Calculations on rhombohedral PdAu [R-3m] (+0.8% biaxial strain in the (0001) plane ({111} of the parent cubic lattice)) with DFT-LDA yield a N(E) within ~0.4 eV of E_F of 0.641 states/eV per atom.
Calculations on a sheet of Ti2Te2P [R-3m] (2 layers) with r2SCAN+rVV10 yield a calculated band-gap energy of 0.00 eV. Experimentally, bulk Ti2Te2P (rhombohedral tetradymite type, R-3m) has a band gap of 0 eV (metallic, no gap).
With HSE06 hybrid DFT, we obtain for trigonal Sn3GeSi2 [P3m1] a calculated largest gap near E_F of 0.770 eV and a calculated occupied-unoccupied gap of 0.770 eV.
Calculations on a (001)-oriented surface of CrB-type SrSi (thickness t = 10.1 Å) with DFT (PBE) yield a surface energy of 0.61 J m⁻².
Calculations on an atomically thin sheet of trigonal VSe2 [P-3m1] (4-layer slab) with rev-vdW-DF2 (remark: not the ground state) yield a net spin moment of 0.02 μB per atom.
Calculations on substitutional Mo on the Ta site (Mo(Ta)) in trigonal TiTaNbC3 [P3m1] (site fraction 1/4) with DFT (PBEsol) (remark: doubtful: it includes the strain energy of another functional's geometry) yield a substitutional energy of 1.46 eV.
With PW91, we obtain for the (010) surface of Ge3SSeTe [Cm] (10.0 Å film) a conduction band minimum below the vacuum level of 4.32 eV.
Calculations on orthorhombic Ge3Si5 [Amm2] with r2SCAN meta-GGA yield a formation energy per atom of 0.01 eV atom⁻¹.
With BLYP+D3, we obtain for an atomically thin sheet of rhombohedral La2GeBr2 [R-3m] (3-layer slab) a calculated band-gap energy of 0.48 eV.
Calculations on Mo2Co2Ni [I4/mmm] with r2SCAN meta-GGA yield a N(E) within ~0.2 eV of E_F of 0.831 states/eV per atom, a near-E_F spin polarization of -37.45 % and a highest spin magnetic moment among all atomic sites of 1.518 μ_B.
With PBE0, we obtain for rhombohedral AgHF2 [R-3m] a calculated largest gap near E_F of 4.502 eV and a calculated occupied-unoccupied gap of 4.502 eV.
Calculations on Sn substituting for Al (site 2 of 5) in Al2PAs [P-3m1] (1 in 24) with DFT (PBE) yield a substitutional energy of 1.37 eV.
With MACE-MPA-0 (machine-learned potential), we obtain for In substituting for Cu in CuZnSe2 [R3m] (1 in 7) a substitutional energy of -1.47 eV.
Calculations on HfZrC2 [R-3m] with DFT (PBEsol) yield a formation energy per atom of -0.98 eV atom⁻¹.
With DFT (PBEsol), we obtain for a (110)-oriented surface of cubic RuCoNiAl [F-43m] (thickness t = 4.1 Å) a ⟨d_NN⟩ of 2.430 angstrom, a slab thickness between the outermost nuclei of 2.537 angstrom and a smallest interatomic separation of 2.395 angstrom.
With DFT-LDA, we obtain for ScGaS3 [P3m1] a calculated band-gap energy of 1.15 eV.